First-principles data

## hexagonal PtAl6Ge2 (P-62m)
PBEsol results
resistivity at 300 K: 24.1 μΩ cm

## tetragonal TaCu2 (I4/mmm)
r2SCAN results
remark: doubtful
resistivity at 300 K: 19.7 μΩ cm

## BaCd4La (F-43m)
PBEsol results
resistivity at 300 K: 43.5 μΩ cm

## hexagonal Zr4InB2Se (P-6m2)
PBEsol results
resistivity at 300 K: 45.6 μΩ cm

## tetragonal Ru2Cu (I4/mmm)
r2SCAN results
resistivity at 300 K: 7.2 μΩ cm

## cubic Pt (Fm-3m)
r2SCAN results
resistivity at 300 K: 10.1 μΩ cm
measured: resistivity 10.5 μΩ cm (polycrystal, 293 K, handbook value)

## hexagonal LaNbSi3 (P63/mmc)
r2SCAN results
resistivity at 300 K: 58.0 μΩ cm

## rhombohedral TiTa3Nb2N6 (R32)
r2SCAN results
resistivity at 300 K: 34.8 μΩ cm

## VB3 (R-3m), on the lattice of WB3
PBEsol results
resistivity at 300 K: 45.5 μΩ cm

## trigonal TiSi4TaC6 (P3m1), +2.4% biaxial strain in the (10-10) plane
PBEsol results
remark: doubtful
resistivity at 300 K: 155.8 μΩ cm

## SrZn (R-3m)
PBEsol results
resistivity at 300 K: 34.1 μΩ cm

## Y2Cu2In (Immm)
PBEsol results
resistivity at 300 K: 38.4 μΩ cm